thulium monoantimonide [No. 194] | MACE-MPA-0 (machine-learned potential) | E − E_rocksalt 61.76 meV atom⁻¹
InGa₂AlO₆ (indium gallium aluminum oxide) [No. 8], +3% axial strain along [010] at fixed cross-section | DFT (LDA) | average electron effective mass 0.24 m_e
CuBS2 [I-42d] | DFT-PBE | directional harmonic mean hole mass ⟨1/mh*⟩⁻¹ 0.693 m_e
strontium magnesium tungstate [No. 87] | DFT-PBEsol (remark: doubtful) | directional harmonic mean hole mass ⟨1/mh*⟩⁻¹ 1.924 m_e
L10 PtZn | DFT (r2SCAN) (remark: doubtful: it includes the strain energy of another functional's geometry) | E_form -0.6 eV per atom
α-elemental tantalum, +2.4% axial strain along [110] at fixed cross-section | DFT (r2SCAN) | mean distance to the closest neighbouring atom 2.865 Å | distance from tantalum to the closest atom in its first coordination shell 2.865 Å | maximum first-shell Ta–neighbour separation r_max 2.911 Å
oldhamite (calcium monosulfide), uniaxial [001] strain of -1% | DFT-PBE | low-frequency dielectric constant 12 [experimental value: unstrained CaS (Fm-3m): static permittivity 9.3]
Sc₅Ga₂N₇ (scandium gallium nitride) [No. 12] | MACE-MPA-0 (machine-learned potential) | K0 197 GPa
HfTiO4 [Pmmm], -2% biaxial strain in the (001) plane | DFT (r2SCAN) | maximum first-shell Ti–neighbour separation r_max 2.051 Å | out-of-plane strain normal to (001) 0.767 %
HfTaNbN₃ (hafnium tantalum niobium nitride) [No. 11], -2.4% axial strain along [100] at fixed cross-section | PET-OMat-S (machine-learned potential) | strain energy Es 8.865 meV atom⁻¹ | σ_uniaxial (tensile > 0) -10.71 GPa
Hg2Zn2S3Se [Pm], on the lattice of Cd2Zn2S3Se | HSE06@PBE | theoretical Eg (direct) 0.953 eV
cubic dimagnesium stannide | DFT (LDA) | K0 47 GPa [experimental value: bulk modulus 41.3 GPa (Voigt average from measured stiffnesses)]
Ti-Co-Ni-Al compound TiCoNi₂Al₂ [No. 156], (0001)-plane biaxial strain: +1% | MACE-MPA-0 (machine-learned potential) | average volume per atom 13 Å³/atom
zinc-blende tin monocarbide [No. 216] | GW (G0W0@PBE) | theoretical Eg (direct) 1.304 eV
Ge₃Si₃N₈ [No. 44], (001)-plane biaxial strain: +2% | DFT-PBE | a-axis lattice constant 5.793 Å | unit-cell edge length b 5.817 Å | cell length c 7.931 Å | mass density 5.147 g/cm3 | mean distance to the closest neighbouring atom 1.879 Å | distance from germanium to the closest atom in its first coordination shell 1.885 Å
h-boron nitride | DFT (LDA) | average volume per atom 9 Å³/atom [experimental value: volume 9.04 Å³/atom (diffraction)]